Calculated properties

CdGaLiMgO$_4$ in Pc was studied in hybrid DFT (HSE06), where its theoretical smallest direct gap equals 3.81 eV.
ordered SnSe$_{0.75}$S$_{1.25}$ in R3m was studied in hybrid DFT (HSE06), where its theoretical smallest direct gap equals 1.40 eV. When SnSe0.75S1.25 (alloy, P-3m1) is measured, the optical gap is 1.71 eV (300 K, piezoreflectance).
Ca$_5$O$_{13}$V$_3$ in P6$_3$/m was studied in hybrid DFT (HSE06), where its theoretical smallest direct gap equals 3.50 eV, its ρ equals 3.16 g/cc and its energy relative to competing phases equals 4 meV atom⁻¹.
Within hybrid DFT (HSE06), Ag$_4$Cl$_2$S in Fd$\bar{3}$m is found to have a theoretical smallest direct gap of 1.83 eV and a theoretical E$_{gap}$ with SO coupling of 1.77 eV.
Cu$_2$O$_4$SrTi in P$\bar{1}$ was studied in hybrid DFT (HSE06), where its theoretical smallest direct gap equals 3.13 eV, its theoretical E$_{gap}$ with SO coupling equals 2.79 eV, its ρ equals 4.80 g/cc and its energy relative to competing phases equals 99 meV atom⁻¹.
Within hybrid DFT (HSE06), LiCuZnGeO4 in Pc is found to have a theoretical smallest direct gap of 1.83 eV and a theoretical E$_{gap}$ with SO coupling of 1.70 eV.
Within hybrid DFT (HSE06), GaAlS3 in P321 is found to have a theoretical smallest direct gap of 2.86 eV.
Within r2SCANh, La2CuRhO6 in P21/c is found to have a theoretical smallest direct gap of 0.95 eV, a theoretical E$_{gap}$ with SO coupling of 0.63 eV and a ρ of 7.43 g/cc.
Ga$_3$RbTe$_4$ in Cm was studied in hybrid DFT (HSE06), where its theoretical smallest direct gap equals 1.54 eV.
CsHf$_2$O$_{12}$V$_3$ in P2$_1$3 was studied in hybrid DFT (HSE06), where its theoretical smallest direct gap equals 4.68 eV.
Within hybrid DFT (HSE06), Al5ILiSb5 in Pmn21, no. 31 is found to have a theoretical smallest direct gap of 1.86 eV.
Ga$_4$In$_4$S$_{17}$Zn$_5$ in I$\bar{4}$ was studied in hybrid DFT (HSE06), where its theoretical smallest direct gap equals 2.70 eV and its theoretical E$_{gap}$ with SO coupling equals 2.61 eV.
montroydite (mercuric oxide) in Pnma was studied in r2SCAN+rVV10, where its theoretical smallest direct gap equals 1.87 eV.
AgCd2GaTe4 in I-42m was studied in hybrid DFT (HSE06), where its theoretical smallest direct gap equals 1.41 eV.
Within hybrid DFT (HSE06), Ba$_4$MgO$_8$Te in Cmmm is found to have a theoretical smallest direct gap of 3.96 eV.
Within hybrid DFT (HSE06), Ba$_2$BiI$_2$K in R$\bar{3}$m is found to have a theoretical smallest direct gap of 1.76 eV and a theoretical E$_{gap}$ with SO coupling of 1.22 eV.